Computed values

tetragonal In2NP (P-4m2, #115) by LDA -> density 5.839 g/cm³, mean distance to the nearest neighbour 2.275 Å, lattice constant a 3.813 Å, lattice constant c 5.372 Å, mean distance from the In site to its 4 nearest neighbours 2.339 Å
YGa2 (P6/mmm) by PBE -> volume 21.2 Å³/atom; vs observed: volume = 21.05 Å³/atom (diffraction)
zinc-blende CdTe (F-43m), +1.2% uniaxial strain along [001] by PET-OMat-S+D3(BJ) (machine-learned potential) -> volume 34.8 Å³/atom; vs observed: unstrained CdTe (F-43m): volume = 34.01 Å³/atom (diffraction)
rhombohedral TiHfCN (R3m, #160) by r2SCAN -> calculated band gap 0.00 eV
orthorhombic Cu2AlGaO4 (Imm2, #44) by r²SCAN+D4 (remark: doubtful) -> hole mass (harmonic mean over directions) 4.181 m_e
trigonal Ge11Si (P3m1, #156) by r²SCAN+D3(BJ) -> volume 22.4 Å³/atom
W4GaSe8 (F-43m) by PET-MAD-S 1.6 (machine-learned potential) -> lowest optical phonon at the zone centre (negative if imaginary) 79.91 cm⁻¹
WZ GaAs by GW (G0W0 from PBEsol) -> calculated band gap 1.25 eV; vs observed: GaAs (phase not stated): band gap = 1.43 eV (near room temperature)
In3GaN4 (R3m) by HSE06 -> calculated smallest direct gap 0.816 eV
orthorhombic Fe2Co3Pt (Cmmm, #65) by SevenNet-0 (machine-learned potential) -> volume 11.8 Å³/atom
Fe2Co3Pt7Mn2 (P4mm) by PBEsol -> net moment 1.51 μB/atom
LiLaTi2O6 (P4/mmm) by PBE -> energy of formation -3.03 eV/atom